Relaxed structures from a DFT study of ZnSe (F-43m) with Cu on 6.25% of the Zn sites (1.4×10²¹ cm⁻³); periodic array of neutral dopants, at the undoped r2SCAN lattice

They can include metastable forms, forms that only their symmetry keeps from distorting, and reference structures, such as a clean host or a free molecule. Many lattices were held, and may come from another functional.

A doped cell (CuZn15Se16), relaxed in r2SCAN on the undoped crystal's lattice:
{"group": "I-43m", "cell": {"a": 11.333}, "sites": [["Cu", "2a", 0, 0, 0], ["Se", "8c", 0.1227, 0.1227, 0.1227], ["Se", "24g", 0.125, 0.125, 0.6254], ["Zn", "6b", 0, 0, 0.5], ["Zn", "24g", 0.0014, 0.2487, 0.2487]]}
